First-principles data

[revTPSS] Pd4Ge (P-1): V/N = 15 A^3/atom
[HSE06] AgGeSiP3 (Cm): calculated Eg (direct) = 0.40 eV, calculated Eg^SOC = 0.30 eV
[r2SCAN+rVV10] Zr3Zn5 (Cmcm): density = 7.24 g/cm3, formation energy ΔEcp relative to the most competing phases = 48 meV/atom, crystal binding energy relative to isolated atoms = 3.61 eV per atom, total DOS at the Fermi energy = 0.61 per eV per atom
[r²SCAN] tetragonal strontium stannate, neutral O-site vacancy (VO): net magnetic moment of the vacancy supercell relative to the pristine supercell = 0.00 Bohr magnetons
[r²SCAN] half-Heusler LuPtSb (F-43m): magnetic moment per atom = 0.0 Bohr magnetons per atom
[the study of a defect (r2SCAN+rVV10, against HSE06's band edges, with one trapped carrier's self-interaction removed)] CdZn2Se3 (Cc), P atom occupying a Se lattice site (PSe): defect formation energy at mid-gap under the most favorable growth conditions = 0.59 eV
[r2SCAN+rVV10] AgSn4Se8 (R-3m): bulk modulus = 40 GPa
[r²SCAN] NaNdTiO4 (P4/nmm), neutral O-site vacancy (VO), O-rich: E_f = 6.0 eV
[optB86b-vdW] magnesium selenate (MgSeO4) (Cmcm): density = 3.79 g/cm3, formation energy ΔEcp relative to the most competing phases = -25 meV/atom
[HSE06] Lu3TaO7 (C2221): HSE06 bulk modulus = 157 GPa, shear modulus (HSE06) = 92 GPa, HSE06 Young's modulus = 230 GPa
[r²SCAN] zirconium diantimonide (ZrSb2) (I4/mcm): V/N = 24 A^3/atom; vs experiment: ZrSb2 (Pnnm): volume = 24.13 Å³/atom (diffraction)
[PET-MAD] BaZnBiAs (I4/mmm), temperature: 1200: thermal expansion anisotropy (α_max − α_min along the cell axes) from 300 K to 1200 K in MD with a universal potential = 11.2 ppm/K
[r2SCAN+rVV10, for its lowest face] In2GeSe (I-42d): γs = 0.59 J m-2, ionisation potential (IP) of the facet = 4.98 eV
[r²SCAN] AgMg2GaTe4 (I-42m): V/N = 32 A^3/atom
[r²SCAN] LiMg15 (P-6m2): magnetic moment per atom = 0.0 Bohr magnetons per atom
[r²SCAN] TiTa4S10 (001) surface (C2/m) (remark: on (001), O next to Ta, H to S): energy barrier for dissociating gaseous H2O on the surface (r²SCAN) = 2.24 eV, DFT-r2SCAN reaction barrier for H2O dissociation from the adsorbed molecular precursor = 2.33 eV, r2SCAN transition-state energy for H2O dissociation = 2.235 eV, r²SCAN co-adsorption energy of adjacent H2O fragments = 2.17 eV
[r²SCAN] ScTi2O5 (310) surface (C2/c): workfunction = 3.6 eV
[r2SCAN+rVV10] VGa15Bi8P8 (C2), (021) surface: surface energy γ = 0.8 J m-2
[rev-vdW-DF2] Ba2PdGa (R3m): barrier height for layer gliding = 0.94 meV/Å^2, barrier height for layer gliding (at the higher-barrier gap where there are two) = 0.94 meV/Å^2
[r²SCAN] Na3Sr2TaO6 (C2/m): formation enthalpy = -2.7 eV per atom
[r2SCAN+rVV10] MnPt2Se6 (C2/m): area-normalized exfoliation energy = 20.8 meV/Å^2
[r²SCAN] Ru2Be2Ga (P4/mbm): density = 8.74 g/cm3, formation energy ΔEcp relative to the most competing phases = -32 meV/atom, crystal binding energy relative to isolated atoms = 5.05 eV per atom, total DOS at the Fermi energy = 0.19 per eV per atom
[r²SCAN] Gd7Ni8AlO16 (P-1) (remark: the magnetic order is undecided): largest local moment = 6.85 Bohr magnetons, net magnetization = 0.99 T, ferromagnetic stabilization energy relative to the lowest competing magnetic order = -8 meV per magnetic atom
[r2SCAN+rVV10] Ag4Bi2O5 (Pnna): bulk modulus = 55 GPa